Calculated properties

We ran PBE on AgAl3Ni (P3m1) and found that its volumetric mass density is 5.199 g/cc, its average nearest-neighbor distance is 2.494 Å, its cell length a is 4.210 Å, its c-axis lattice parameter is 5.152 Å and its mean distance d_avg of the 11 nearest atoms from the Ag site is 2.732 Å. When HfZr2TiO8 (C2/m) is calculated with PBEsol, the softest optical mode frequency at q = 0 (negative if unstable) is 77.85 cm-1, the average ε_∞ is 5.671 and the zero-frequency electronic refractive index (directional average) is 2.381. When Cr2K2O13Ti4 (C2/m) is calculated with PBE+U, the net spin moment is 0.19 μB/atom. When a free-standing 2D crystal of InS (uniaxial strain of +2.4% parallel to the shortest primitive vector, no Poisson relaxation) is calculated with r2SCAN (remark: doubtful), the direction-averaged hole mass m_h (harmonic mean) is 3.356 m0. When Hg3Mn7O14Sr2 (C2/m) is calculated with PBE+U, the ΔH_f is -1.79 eV per atom. When BiCaCdF (P4/nmm) is calculated with r2SCAN, the volume per atom is 22.8 A^3/atom. We ran PET-OMat-S (machine-learned potential) on Fe2MnPd (P3m1) (remark: not the ground state; without LO-TO splitting) and found that its highest Γ-point phonon frequency is 265 cm-1. We ran HSE06 on a free-standing 2D crystal of Br6FeRu (-0.8% in-plane biaxial strain) (remark: doubtful: this k-mesh is coarse for a metal) and found that its work function φ is 5.98 eV. When VNbO4 (Pc) is calculated with PBEsol, the computed bandgap energy is 0.00 eV. When InGa3TeSe3 (P3m1) (at 3 GPa) is calculated with MACE-MPA-0+D3(BJ) (machine-learned potential), the softest optical mode frequency at q = 0 (negative if unstable) is 15.35 cm-1. We ran GFN1-xTB (tight binding) on ordered In0.5Ga1.5O3 (R3) (uniaxial strain ∥ [0001]: +1.5%) and found that its uniaxial stress (tension positive) is 2.173 GPa. We ran PBEsol on CNNbTa (P3m1) (at a pressure of 2.5 GPa) and found that its volumetric strain is -0.728 %. We ran HSE06 on AlGa2N3 (P63mc) and found that its computed minimum direct energy gap is 3.586 eV. When AlGa2N3 (alloy, P63mc) is measured, the band gap is 4.09 eV (film, photoluminescence peak). When GaAl4As5 (R3m) (+3.6% biaxial strain in the (0001) plane, other dimensions held) is calculated with PBE, the average nearest-neighbor distance is 2.511 Å, the shortest center-to-vertex distance in the As coordination polyhedron is 2.505 Å and the maximum distance from As to its first-shell neighbors is 2.561 Å. When ordered Sn0.4Si0.6 (Cm) (ε_biax = +2% in the (001) plane) is calculated with r2SCAN, the maximum distance from Si to its first-shell neighbors is 2.642 Å and the lattice strain Δd/d_0 of the (001) planes is -1.285 %. We ran PBEsol on BaHf2O6Sr (P4/mmm) (ε_biax = -1.5% in the (001) plane) and found that its lattice strain Δd/d_0 of the (001) planes is 0.706 %. We ran r2SCAN on BaO6SrZr2 (P4/mmm) (ε_biax = +2% in the (001) plane) and found that its strain energy per atom is 12.24 meV atom⁻¹ and its mean in-plane stress σ_∥ (positive = tensile) is 6.726 GPa. When Al2InO6Sc (P21/c) (ε_biax = -0.5% in the (001) plane) is calculated with PET-MAD-S 1.6 (machine-learned potential), the softest optical mode frequency at q = 0 (negative if unstable) is -108.5 cm-1. We ran revPBE on C2TaV (P3m1) and found that its net spin moment is 0.07 μB/atom. When Hf4AlN3 (P63/mmc) is calculated with PET-MAD-S 1.6 (machine-learned potential) (remark: without LO-TO splitting), the highest Γ-point phonon frequency is 543 cm-1. When K4SnS4 (P-43m) is calculated with PBE, the effective mass of electrons is 0.42 m0. When Co2Pd (P-3m1) is calculated with PBE, the volumetric mass density is 9.847 g/cc, the average nearest-neighbor distance is 2.497 Å, the cell length a is 2.631 Å, the c-axis lattice parameter is 6.311 Å and the mean distance d_avg of the 12 nearest atoms from the Co site is 2.593 Å. When AlGaIn2Se6 (P-6m2) is calculated with PBEsol+D3(BJ)-ATM, the softest optical mode frequency at q = 0 (negative if unstable) is -119.7 cm-1. When AlGaLi2O4 (Pc) (ε_biax = +2% in the (001) plane) is calculated with PBE, the computed minimum direct energy gap is 4.066 eV. When CsP2Sc2 (I4/mmm) is calculated with PBE (remark: doubtful: it includes the strain energy of another functional's geometry), the ΔH_f is -1.00 eV per atom. When Mn5Se8 (C2/m) is calculated with HSEsol, the maximum local spin moment is 3.895 Bohr magnetons. When Al2CoPt (Fm-3m) is calculated with PBEsol, the net spin moment is 0.25 μB/atom. We ran PBE on BrCu (Pa-3) (at a pressure of 4 GPa) and found that its computed bandgap energy is 0.52 eV. When BrCu (F-43m) at ambient pressure is measured, the band gap is 3.08 eV. When Ba2BrCuO2 (R-3m) is calculated with PBEsol, the volume per atom is 25.8 A^3/atom. Experiment gives Ba2BrCuO2 (R-3m) a volume of 25.94 Å³/atom (diffraction). We ran PBEsol on a sheet of TiSeTe and found that its CBM depth below vacuum is 5.29 eV. We ran PBEsol on BaCaO6Zr2 (Amm2) and found that its ΔH_f is -3.32 eV per atom. When C2TaW (Imma) is calculated with PBE (remark: doubtful), the DOS near E_F (about ±0.4 eV) is 0.420 states/eV per atom.